At the r²SCAN level, Bi₂TiAlO₆ in Fm3̄m, no. 225 (at p = 9 GPa) (remark: doubtful) shows a mean density of states in a window of roughly ±0.2 eV centred on EF of 0.337 states/eV per atom.
At the PW91 level, an atomically thin sheet of SnGeSSe (uniaxial strain εxx = +2%, x ∥ shortest lattice vector) shows a conduction band minimum below the vacuum level of 3.70 eV.
Measurements on BaS (Fm-3m) find a highest zone-centre phonon of 150 cm⁻¹ (infrared reflection TO mode). At the PBE level, NaCl-type barium sulfide (remark: without LO-TO splitting) shows an ω_max(Γ) of 137 cm-1.
According to PBEsol, MgCd₂HgTe₄ in Cm, no. 8 (+2.4% [001] uniaxial strain, lateral dimensions fixed) has an average nearest-neighbor distance of 2.815 angstrom, a minimum first-shell coordination distance d_min of Te of 2.804 angstrom and a maximum first-shell bond length around tellurium of 2.849 angstrom.
According to PBE, Mg₄SSeTe₂ in P3m1, no. 156 has a volume of 29.4 Å³ per atom.
As measured, Mg3P2 (Ia-3) has a formation enthalpy of -464 kJ/mol (298 K). At the PBEsol level, Mg₃P₂ (magnesium phosphide) in P3̄m1, no. 164 shows a ΔEf of -0.65 eV atom⁻¹.
According to PBE+D3(BJ), InS (indium monosulfide) in C2/m, no. 12 (using the InSe cell parameters) has a lowest optical phonon frequency at Γ (imaginary shown as negative) of 64.90 cm-1.
At the PBEsol level, Cd2ZnTe3 in I-4m2 (at 4 GPa) shows a (V − V0)/V0 of -7.278 %.